Simulation summary

1. In4AlAs5 (I-4m2): PET-OMAD-S (machine-learned potential) shear modulus (Hill average) 25.93 GPa, Young's modulus (Hill average) 67.21 GPa, elastic constant C11 96.04 GPa, elastic constant C12 24.96 GPa, elastic constant C13 44.08 GPa, elastic constant C33 76.24 GPa
2. TaWN (#129): PET-OMAD-S (machine-learned potential) shear modulus (Hill average) 162.5 GPa, Young's modulus (Hill average) 417.1 GPa, elastic constant C11 487.1 GPa, elastic constant C12 295.0 GPa, elastic constant C13 190.3 GPa, elastic constant C33 561.9 GPa
3. NaIrS₂ (#164): PET-OMat-S (machine-learned potential) shear modulus (Hill average) 37.07 GPa, Young's modulus (Hill average) 94.84 GPa, elastic constant C11 166.8 GPa, elastic constant C12 55.17 GPa, elastic constant C13 36.18 GPa, elastic constant C33 90.61 GPa
4. Al₇P₂As₃Sb₂ (#160): DFT (PBEsol) shear modulus (Hill average) 36.84 GPa, Young's modulus (Hill average) 93.72 GPa, elastic constant C11 123.9 GPa, elastic constant C12 42.96 GPa, elastic constant C13 36.73 GPa
5. Ba₃ZnO (#221): MACE-MPA-0 (machine-learned potential) shear modulus (Hill average) 15.15 GPa, Young's modulus (Hill average) 38.19 GPa, elastic constant C11 45.74 GPa, elastic constant C12 16.93 GPa, elastic constant C44 15.67 GPa, Poisson's ratio (Hill average) 0.260
6. PdTl₂Br₆ (#225): DFT (PBEsol) shear modulus (Hill average) 8.30 GPa, Young's modulus (Hill average) 22.03 GPa, elastic constant C11 28.44 GPa, elastic constant C12 17.59 GPa, elastic constant C44 11.04 GPa
7. TaNiAl (#74): PET-OMat-S (machine-learned potential) shear modulus (Hill average) 110.8 GPa, Young's modulus (Hill average) 277.0 GPa, Poisson's ratio (Hill average) 0.249, longitudinal speed of sound in a polycrystal 5.622 km/s, transverse speed of sound in a polycrystal 3.249 km/s, elastic Debye temperature 445.0 K
8. LiTi₂As₃ (#115): PET-OMat-S (machine-learned potential) shear modulus (Hill average) 40.36 GPa, Young's modulus (Hill average) 105.7 GPa, elastic constant C11 139.8 GPa, elastic constant C12 62.64 GPa, elastic constant C13 71.66 GPa, elastic constant C33 142.2 GPa
9. B₅N₂P₂As (#44): MACE-MPA-0 (machine-learned potential) (remark: doubtful: it relaxed to a cell whose proportions differ from the given one's by over 8%) shear modulus (Hill average) 133.0 GPa, Young's modulus (Hill average) 331.4 GPa, Poisson's ratio (Hill average) 0.246, Vickers hardness (empirical estimate) 20.08 GPa, longitudinal speed of sound in a polycrystal 10.16 km/s, transverse speed of sound in a polycrystal 5.899 km/s
10. AgCuIn₂Se₃S (#1): MACE-MPA-0 (machine-learned potential) shear modulus (Hill average) 15.02 GPa, Young's modulus (Hill average) 40.82 GPa, highest zone-centre vibration of the computed cell 276.0 cm⁻¹, energy of mixing from AgCuIn2Se4 and AgCuIn2S4 in the I-4 structure 2.250 meV/atom, Poisson's ratio (Hill average) 0.359, longitudinal speed of sound in a polycrystal 3.590 km/s
11. CsBaSb (#129): PET-OMat-S+D3(BJ) (machine-learned potential) shear modulus (Hill average) 5.84 GPa, Young's modulus (Hill average) 15.57 GPa, elastic constant C11 23.17 GPa, elastic constant C12 14.80 GPa, elastic constant C13 9.12 GPa, elastic constant C33 26.37 GPa
12. ordered InSnI₀.₅Br₂.₅ (#8): DFT (PBEsol) shear modulus (Hill average) 5.46 GPa, Young's modulus (Hill average) 14.15 GPa, highest zone-centre vibration of the computed cell 158.8 cm⁻¹, energy of mixing from InSnI3 and InSnBr3 in the C2/m structure 1.844 meV/atom, Poisson's ratio (Hill average) 0.296, longitudinal speed of sound in a polycrystal 1.998 km/s
13. ordered BaRhSi₁.₅Ge₁.₅ (#5): MACE-MPA-0 (machine-learned potential) shear modulus (Hill average) 38.90 GPa, Young's modulus (Hill average) 101.2 GPa, highest zone-centre vibration of the computed cell 323.1 cm⁻¹, energy of mixing from BaRhGe3 and BaRhSi3 in the I4mm structure -1.437 meV/atom, Poisson's ratio (Hill average) 0.300, longitudinal speed of sound in a polycrystal 4.681 km/s
14. MoRu₂Ni (#187): SevenNet-l3i5 (machine-learned potential) shear modulus (Hill average) 50.23 GPa, Young's modulus (Hill average) 141.0 GPa, elastic constant C11 324.2 GPa, elastic constant C12 233.7 GPa, elastic constant C13 162.4 GPa, elastic constant C33 437.1 GPa
15. alpha-AlF3 (R-3c): DFT (PBEsol) shear modulus (Hill average) 62.45 GPa, Young's modulus (Hill average) 123.4 GPa, elastic constant C11 109.8 GPa, elastic constant C12 -41.81 GPa, elastic constant C13 28.61 GPa, elastic constant C33 169.0 GPa
16. TiNb₂Mo₃ (#35): MACE-MPA-0 (machine-learned potential) shear modulus (Hill average) 59.06 GPa, Young's modulus (Hill average) 161.8 GPa, Poisson's ratio (Hill average) 0.370, longitudinal speed of sound in a polycrystal 5.758 km/s, transverse speed of sound in a polycrystal 2.619 km/s, elastic Debye temperature 343.4 K
17. CsKSe (R-3m): DFT (PBEsol) shear modulus (Hill average) 6.72 GPa, Young's modulus (Hill average) 17.49 GPa, Poisson's ratio (Hill average) 0.301, longitudinal speed of sound in a polycrystal 2.678 km/s, transverse speed of sound in a polycrystal 1.428 km/s
18. ordered Sn₀.₅Ge₀.₅Se₂ (#12): PET-OMAD-S+D3(BJ) (machine-learned potential) (remark: doubtful: it relaxed to a cell whose proportions differ from the given one's by over 8%) shear modulus (Hill average) 17.11 GPa, Young's modulus (Hill average) 45.99 GPa, Poisson's ratio (Hill average) 0.344
19. Sr₂InRh₃O₈ (#160): DFT (PBEsol) shear modulus (Hill average) 23.24 GPa, Young's modulus (Hill average) 65.69 GPa, elastic constant C11 220.3 GPa, elastic constant C12 109.4 GPa, elastic constant C13 78.27 GPa, elastic constant C33 177.1 GPa
20. NdNi₄Ag (#216): MACE-MPA-0 (machine-learned potential) shear modulus (Hill average) 53.03 GPa, Young's modulus (Hill average) 139.2 GPa, elastic constant C11 186.6 GPa, elastic constant C12 92.68 GPa, elastic constant C44 57.51 GPa, Poisson's ratio (Hill average) 0.313
21. In₂SiGeO₇ (#74): MACE-MPA-0 (machine-learned potential) shear modulus (Hill average) 79.61 GPa, Young's modulus (Hill average) 211.1 GPa, highest zone-centre vibration of the computed cell 811.6 cm⁻¹, Poisson's ratio (Hill average) 0.326, longitudinal speed of sound in a polycrystal 6.929 km/s, transverse speed of sound in a polycrystal 3.520 km/s
22. Li₂ThGeS₄ (#10): PET-MAD-S 1.6 (machine-learned potential) shear modulus (Hill average) 29.48 GPa, Young's modulus (Hill average) 72.47 GPa, highest zone-centre vibration of the computed cell 319.4 cm⁻¹, Poisson's ratio (Hill average) 0.229, longitudinal speed of sound in a polycrystal 4.324 km/s, transverse speed of sound in a polycrystal 2.564 km/s
23. YB₂C₂ (#140): PET-OMAD-S (machine-learned potential) shear modulus (Hill average) 123.0 GPa, Young's modulus (Hill average) 301.1 GPa, elastic constant C11 511.8 GPa, elastic constant C12 197.2 GPa, elastic constant C13 55.43 GPa, elastic constant C33 210.8 GPa; vs observed: YB2C2 (P4/mbm): shear modulus = 87 GPa (polycrystal), Young's modulus = 207 GPa (polycrystal)
24. ordered Mg₀.₂₅Zn₀.₇₅Te₀.₂₅S₀.₅Se₀.₂₅ (#38): SevenNet-l3i5 (machine-learned potential) shear modulus (Hill average) 18.68 GPa, Young's modulus (Hill average) 50.14 GPa, highest zone-centre vibration of the computed cell 349.9 cm⁻¹, energy of mixing from MgZn3S3Se and MgZn3Te3Se in the Amm2 structure 56.17 meV/atom, Poisson's ratio (Hill average) 0.342, longitudinal speed of sound in a polycrystal 4.293 km/s